First-principles data

## In3Pd4Co (space group P2/m)
r2SCAN results
DOS near EF (about ±0.4 eV): 0.385 states/eV per atom
highest spin moment of any atom: 1.958 μB

## InGa6As5Sb2 (space group Imm2)
PET-MAD-S 1.6 (machine-learned potential) results
isotropic shear modulus μ (Hill approximation): 34.27 GPa
Hill Young's modulus EH: 85.72 GPa
Poisson's ratio νH in the Hill approximation: 0.251
empirically predicted hardness HV: 5.175 GPa
longitudinal acoustic velocity (polycrystalline average): 4.365 km/s
transverse acoustic velocity vT in polycrystalline form: 2.518 km/s

## Al3GaInY2Sb7 (space group Cm)
PET-OMat-S+D3(BJ) (machine-learned potential) results
isotropic shear modulus μ (Hill approximation): 15.14 GPa
Hill Young's modulus EH: 40.34 GPa
Poisson's ratio νH in the Hill approximation: 0.332
longitudinal acoustic velocity (polycrystalline average): 3.379 km/s
transverse acoustic velocity vT in polycrystalline form: 1.694 km/s
Debye temperature derived from elastic moduli: 183.9 K

## In3NiAg12 (space group P4/mmm), +1.2% uniaxial strain along [001]
MACE-MPA-0 (machine-learned potential) results
ΔE vs. the undeformed cell: 0.236 meV/atom
axial stress under uniaxial loading (tensile positive): 0.353 GPa

## cubic Laves phase Cr2Nb, +1% uniaxial strain along [110]
PBEsol+DMFT results
largest long-lived d-shell local moment in the paramagnetic state: 0.266 μB
maximum equal-time d-shell moment: 2.009 μB
quasiparticle mass renormalization: 1.260

## MoRb2Br5I (space group I4mm)
mBEEF results
highest spin moment of any atom: 1.779 μB

## rock-salt ScSb (space group Fm-3m)
RPA@r2SCAN results
enthalpy of formation: -1.1 eV atom⁻¹
lab value: formation enthalpy = -224 kJ/mol (298 K, direct synthesis calorimetry)

## Rh8Ge (space group I4/mmm), -3% biaxial strain in the (110) plane
r2SCAN results
calculated energy band gap: 0.0 eV

## Al3Co2Ta (space group P4/mmm)
SCAN results
atomic volume: 13 A^3/atom

## Sc4CSeS2 (space group Imma), Imma order with 46% unlike pairs
BLYP results
DOS near EF (about ±0.4 eV): 0.355 states/eV per atom

## HgAg2GeS2Te2 (space group Aem2)
r2SCAN results
median of the energy distribution of optical transitions: 3.566 eV

## PdHf5 (space group Cmmm)
r2SCAN results
density: 13.40 g cm⁻³
mean nearest-neighbour (NN) spacing: 2.891 Å
lattice parameter a: 4.903 Å
lattice parameter b: 15.15 Å
unit-cell edge length c: 3.333 Å
average distance from the Hf site to its first coordination shell: 3.200 Å

## InGeP (space group P3m1)
r2SCAN results
remark: doubtful
atomic volume: 21 A^3/atom

## SbPSe4 (space group P-1)
rev-vdW-DF2 results
hole conductivity effective mass (directional harmonic mean): 0.673 m_e

## ReAg2Cl6 (space group Fm-3m)
MACE-MPA-0 (machine-learned potential) results
atomic volume: 24 A^3/atom
lab value: ReAg2Cl6 (R-3): volume = 23.19 Å³/atom (293 K, diffraction)

## AlSe (space group P63mc), on the lattice of GaSe
HSE06+D3(BJ) results
calculated energy band gap: 1.7 eV

## cubic TiBaO3 (space group Pm-3m), +4.5% shear strain between [001] and [110]
rigid-ion Morse (force field) results
ΔE vs. the undeformed cell: 10.59 meV/atom
shearing stress (τ): 5.881 GPa

## CoPtFe3Mn (space group Pmm2)
PBEsol results
remark: doubtful
isotropic shear modulus μ (Hill approximation): 109.4 GPa
Hill Young's modulus EH: 276.9 GPa
Poisson's ratio νH in the Hill approximation: 0.265
longitudinal acoustic velocity (polycrystalline average): 5.483 km/s
transverse acoustic velocity vT in polycrystalline form: 3.099 km/s
Debye temperature derived from elastic moduli: 453.6 K

## V3SSe5 (space group Cm)
r2SCAN+D3(BJ) results
magnetic moment: 0.3 μ_B/atom

## GaCd2LiTe4 (space group I-4)
r2SCAN results
lowest zone-center optical phonon frequency (negative if imaginary): 41.38 cm⁻¹

## Ni3TaGe2 (space group P63/mmc)
PBEsol+DMFT results
largest long-lived d-shell local moment in the paramagnetic state: 0.087 μB
maximum equal-time d-shell moment: 1.002 μB
quasiparticle mass renormalization: 1.193

## IrTa2O6 (space group P-3m1), on the lattice of Ru2IrO6
SevenNet-l3i5 (machine-learned potential) results
bulk modulus B: 353 GPa

## Ru2CdP (space group Cmcm)
OFR2 results
DOS near EF (about ±0.2 eV): 0.724 states/eV per atom

## C18H12N4 (space group P-1), +3% biaxial strain in the (001) plane, other dimensions held
DD-r2SCANH results
calculated energy band gap: 3.4 eV

## Co7Ni2Cu (space group P3m1), -2.4% uniaxial strain along [0001]
PBEsol results
DOS near EF (about ±0.2 eV): 0.858 states/eV per atom
spin polarization around the Fermi energy: -62.11 %
highest spin moment of any atom: 1.588 μB
ΔE vs. the undeformed cell: 7.235 meV/atom
axial stress under uniaxial loading (tensile positive): -9.325 GPa

## cubic perovskite MnTlCl3
r2SCAN results
lattice parameter a: 4.999 Å
density: 4.861 g cm⁻³
mean nearest-neighbour (NN) spacing: 2.706 Å
lab value: a = 5.02 Å (G0, cubic perovskite, 330 K); MnTlCl3 (phase not stated): density = 4.76 g/cm³ (immersion in toluene)

## Ta3ZrSi2C6 (space group P3m1)
HSE06 results
calculated energy band gap: 0.0 eV

## CmSe2 (space group P4/nmm)
HSE06 results
DOS near EF (about ±0.2 eV): 0.134 states/eV per atom
spin polarization around the Fermi energy: 8.75 %
highest spin moment of any atom: 6.827 μB

## Co4Ga3Sn (space group R-3m)
PBEsol results
transverse acoustic velocity vT in polycrystalline form: 2.698 km/s
Debye temperature derived from elastic moduli: 389.6 K

## In2AlPdRh2Zr3 (space group Amm2), -1% biaxial strain in the (001) plane
BEEF-vdW results
DOS near EF (about ±0.2 eV): 0.536 states/eV per atom

## Pt2Co4Ir (space group R3m)
PBEsol results
atomic volume: 13 A^3/atom

## Ga4In3P6As (space group Cm)
PBEsol results
average electron effective mass: 0.07 m_e